Calculations on ZnCd5O6 (space group #164) (P = 20 GPa) with MACE-MPA-0+D3(BJ) (machine-learned potential) yield a volume of 11 Å³/atom.
Calculations on MoTiZrSi6 (space group #3) with DFT-PBE yield a volume of 15 Å³/atom.
Calculations on AlGa2Sb3 (space group #44) (P = 3 GPa) with PET-MAD-S 1.6+D3(BJ) (machine-learned potential) yield a volume of 27 Å³/atom.
With DFT-PBE, we obtain for huntite-type Ga3YB4O12 (space group #155) a volume of 10 Å³/atom.
Calculations on Rh2O3 (rhodium(III) oxide) (space group #167) (+3% isotropic strain within the (0001) plane) with DFT-PBE yield a volume of 11 Å³/atom.
Calculations on wurtzite InAs (space group P63mc) with RPBE yield a volume of 31 Å³/atom. Measurements on InAs (F-43m) find a volume of 27.79 Å³/atom (diffraction).
Calculations on Ni2MnSi (space group #123) with PET-OMat-S (machine-learned potential) yield a volume of 12 Å³/atom.
Calculations on paraelectric LiNbO3 (space group R-3c) with DFT (r2SCAN) yield a volume of 11 Å³/atom. In the lab, it shows a volume of 10.29 Å³/atom (diffraction).
With DFT-PBEsol, we obtain for Zr2SrBaO6 (space group #44) a volume of 14 Å³/atom.
Calculations on CdAgMg2 (space group #225) (P = 8 GPa) with DFT-PBEsol yield a volume of 17 Å³/atom.
Calculations on Ga4P2AsSb (space group P-42m) with DFT (LDA) yield a volume of 22 Å³/atom.
Calculations on NaLaTi2O6 (space group I-42m) with DFT-PBEsol yield a volume of 11 Å³/atom.
Calculations on SbB5N6 (space group #38) with PET-OMat-S+D3(BJ) (machine-learned potential) yield a volume of 10 Å³/atom.
Calculations on Ti2Zr2HfN5 (space group #160) (+2.4% isotropic strain within the (0001) plane) with DFT-PBEsol yield a volume of 11 Å³/atom.
With DFT (LDA), we obtain for ZrS2 (zirconium disulfide) (space group #225) a volume of 19 Å³/atom.
Calculations on Pb3HgV2Zr3 (space group #193) with DFT-PBE yield a volume of 21 Å³/atom.
With DFT (r2SCAN), we obtain for HfTiS4 (space group Cmmm) a volume of 21 Å³/atom.
Calculations on FeLaS3 (space group #221) with DFT-PBEsol yield a volume of 18 Å³/atom.
With DFT-PBEsol, we obtain for SnCaO2S (space group #123) a volume of 16 Å³/atom.
Calculations on Mo3NbSe8 (space group #25) with PBE+D3(BJ) yield a volume of 20 Å³/atom.
With PET-MAD-S 1.6+D3(BJ) (machine-learned potential), we obtain for Cd2Cl3Br (space group #156) a volume of 26 Å³/atom.
With DFT-PBE, we obtain for GaScY6N8 (space group #12) (uniaxial strain ε = +0.5% along [001]) a volume of 14 Å³/atom.
With DFT-PBE, we obtain for NbHfN2 (space group #12) (uniaxial strain ε = +2.4% along [100]) a volume of 11 Å³/atom.
Calculations on Sn2CGe (space group #115) (P = 1.5 GPa) with DFT (LDA) yield a volume of 20 Å³/atom.
With SevenNet-0 (machine-learned potential), we obtain for NbTa2N3 (space group #143) a volume of 12 Å³/atom.
Calculations on AlGaN2 (space group #156) (+2% isotropic strain within the (11-20) plane) with SevenNet-0 (machine-learned potential) yield a volume of 11 Å³/atom.
Calculations on In2Au3Sb (space group #12) with PET-OMAD-S (machine-learned potential) yield a volume of 21 Å³/atom.
With PET-OMAD-S (machine-learned potential), we obtain for SnPbSSe (space group #160) (P = 1 GPa) a volume of 26 Å³/atom.
With PET-OMat-S (machine-learned potential), we obtain for VO2 (vanadium dioxide) (space group #26) (P = 3 GPa) (remark: not the ground state; doubtful: it relaxed to a cell whose proportions differ from the given one's by over 8%) a volume of 11 Å³/atom. Measurements on VO2 (P21/c) at ambient pressure find a volume of 9.79 Å³/atom (diffraction).
Calculations on RbSbV2O7 (space group #13) with PBE+U yield a volume of 14 Å³/atom.
With GFN1-xTB (tight binding), we obtain for Zr2S3Se (space group #8) (remark: doubtful: it relaxed to a cell whose proportions differ from the given one's by over 8%) a volume of 22 Å³/atom.
With MACE-MPA-0 (machine-learned potential), we obtain for Cu2Co3 (space group #12) (+0.8% isotropic strain within the (100) plane) a volume of 11 Å³/atom.